First-principles data

Within PBEsol+DMFT, L12 Fe3Ga (Pm-3m) (+3% shear strain between [001] and [110]) is found to have a calculated bandgap energy of 0.00 eV.

Within DFT-r2SCAN, W2MnSe4Te2 (P3m1) (remark: not the ground state) is found to have a calculated bandgap energy of 0.00 eV.

Zn3HgSe4 (Cm) was studied in DFT-HSE06, where its calculated bandgap energy equals 1.51 eV.

LiO$_6$Rb$_5$ (Imm2, #44) was studied in DFT-HSE06, where its calculated bandgap energy equals 3.42 eV.

Within DFT-HSE06, As$_2$EuMg$_2$ (P$\bar{3}$m1, #164) (-1.5% biaxial strain in the (0001) plane, other dimensions held) (remark: doubtful) is found to have a calculated bandgap energy of 1.05 eV.

AgGa$_2$LiSe$_4$ (I$\bar{4}$2m, #121) was studied in DFT-HSE06, where its calculated bandgap energy equals 1.71 eV. When Li0.5Ag0.5GaSe2 (alloy, I-42d) is measured, the band gap is 2.2 eV.

AgCuGa$_2$Se$_2$Te$_2$ (P1, #1) (on the lattice of CuAgAl2Se2Te2) was studied in HISS, where its calculated bandgap energy equals 1.75 eV.

Within DFT-HSE06, Ca$_6$HfS$_8$ (Fm$\bar{3}$m, #225) is found to have a calculated bandgap energy of 3.28 eV.

Within revTPSS, C$_4$VW$_3$ (Cmm2, #35) is found to have a calculated bandgap energy of 0.00 eV.

Within PBEsol+D3(BJ), HgSTe$_4$Zn$_4$ (R3m, #160) is found to have a calculated bandgap energy of 0.00 eV.

Within DFT-HSE06, GeO$_3$Zn (Amm2, #38) (+2.4% uniaxial strain along [010], other dimensions held) is found to have a calculated bandgap energy of 3.30 eV.

Within DFT-PBEsol, Al$_2$MoRu$_3$ (P4/mmm, #123) (on the lattice of MoRu3Si2) is found to have a calculated bandgap energy of 0.00 eV.

BeCd$_2$Te$_3$ (P3m1, #156) was studied in M06-SX, where its calculated bandgap energy equals 2.00 eV.

Within rMS-RPBEl, AlGaN$_2$ (P4/mmm, #123) (+1% biaxial strain in the (100) plane) is found to have a calculated bandgap energy of 1.08 eV.

Within DFT-r2SCAN, RbLi2CuSe2 (I4mm) is found to have a calculated bandgap energy of 2.69 eV.

Within M11-L, Hf$_3$SSe$_5$ (R3, #146) is found to have a calculated bandgap energy of 1.14 eV.